First-principles data

formula & space group & system & functional & remark & result & lab value \\
\hline
rhombohedral ClCuLaP & R3m & - & revPBE & - & ΔH$_{f}$ -0.93 eV/atom & - \\
orthorhombic hafnium germanate & Cmmm & - & GGA-PBE & - & m$_{e}$* 0.33 m_e & - \\
monoclinic Br$_{3}$Cl$_{3}$Sb$_{2}$ & Pm & - & PBE+D3(BJ) & doubtful & m$_{e}$* 6.26 m_e & - \\
hexagonal AlBN$_{2}$ & P$\bar{6}$m2 & - & MACE-MPA-0 (machine-learned potential) & doubtful: it includes the strain energy of another functional's geometry & ΔH$_{f}$ -0.42 eV/atom & - \\
tetragonal NbO$_{6}$Sr$_{2}$Ti & P4/mmm & - & optB88-vdW & - & DOS near E$_{F}$ (about ±0.2 eV) 0.196 states/eV per atom & - \\
trigonal mercuric telluride & P3$_{2}$21 & - & r²SCAN & - & lowest zone-centre optic mode frequency (negative when imaginary) 20.79 cm^-1 & - \\
hexagonal Fe$_{5}$Y & P6/mmm & - & GGA-PBEsol & - & ΔH$_{f}$ -0.04 eV/atom & - \\
Sr2AlTaO6 & P4/mmm & - & GGA-PBEsol & doubtful & m$_{e}$* 0.40 m_e & - \\
cubic K$_{3}$O$_{3}$Sb & I$\bar{4}$3m & - & SevenNet-l3i5 (machine-learned potential) & - & lowest zone-centre optic mode frequency (negative when imaginary) 41.02 cm^-1 & - \\
tetragonal perovskite PTO & - & +3% (001) biaxial strain & GGA-PBEsol & - & energy relative to the unstrained structure 13.02 meV atom⁻¹ & - \\
spinel cadmium indium selenide & - & - & GGA-PBE & - & average volume per atom 27.7 Å3/atom & - \\
cubic AlNTi$_{3}$ & Pm$\bar{3}$m & - & GGA-PBEsol & - & average volume per atom 13.7 Å3/atom & - \\
wurtzite ZnSe & P63mc & +1.5% biaxial strain in the (0001) plane & GGA-PBEsol & - & average volume per atom 22.9 Å3/atom & unstrained ZnSe (P63mc): volume = 22.39 Å³/atom (diffraction) \\
LaSbTe & P4/nmm & +1.6% biaxial strain in the (110) plane & GGA-PBE & - & average volume per atom 32.3 Å3/atom & - \\
monoclinic Pd$_{2}$Se$_{3}$Te & P2$_{1}$ & -2.25% (010) biaxial strain, out-of-plane dimension fixed & GGA-PBE & - & computed band-gap energy 0.00 eV & - \\
tetragonal pentatantalum trisilicide & - & +1.6% (001) biaxial strain & r²SCAN & - & average volume per atom 16.1 Å3/atom & unstrained Ta5Si3 (I4/mcm): volume = 15.44 Å³/atom (diffraction) \\
TiAl & P-6m2 & - & GGA-PBE & - & DOS near E$_{F}$ (about ±0.2 eV) 1.282 states/eV per atom; Fermi velocity averaged over the Fermi surface 2.929 10⁵ m/s & - \\
trigonal AgCu$_{2}$Sn$_{2}$ & P3m1 & - & GGA-PBE & - & average volume per atom 19.5 Å3/atom & - \\
cubic MgSc & Pm$\bar{3}$m & at the lattice parameters of CeMg & GGA-PBE & - & DOS near E$_{F}$ (about ±0.2 eV) 1.374 states/eV per atom; Fermi velocity averaged over the Fermi surface 3.154 10⁵ m/s; arithmetic mean of the Voigt and Reuss shear moduli 16.77 GPa; polycrystalline Young's modulus (Hill) 39.66 GPa; elastic stiffness coefficient c$_{11}$ 28.21 GPa; elastic stiffness coefficient c$_{12}$ 17.11 GPa & - \\
hexagonal Mo$_{3}$S$_{8}$W & P$\bar{6}$m2 & +2% (0001) biaxial strain & DFT-LDA & - & hole effective mass m$_{h}$* harmonically averaged over directions 0.625 m_e & - \\
hexagonal AuZn$_{3}$ & P$\bar{6}$m2 & at the lattice parameters of AuCu$_{3}$ & LAK & - & DOS near E$_{F}$ (about ±0.2 eV) 0.188 states/eV per atom; Fermi velocity averaged over the Fermi surface 11.03 10⁵ m/s & - \\
YGaAl4N6 & Cm & +1% biaxial strain in the (001) plane, other dimensions held & PBE0@PBE & - & computed band-gap energy 4.52 eV & - \\
tetragonal O$_{6}$PbRu$_{2}$Sr & I$\bar{4}$2m & -1% (110) biaxial strain & GGA-PBEsol & - & ε$_{⊥}$ (normal to the (110) plane) 0.963 % & - \\
monoclinic InLaN$_{6}$Sc$_{4}$ & C2/m & - & DFT-LDA & - & m$_{e}$* 0.44 m_e & - \\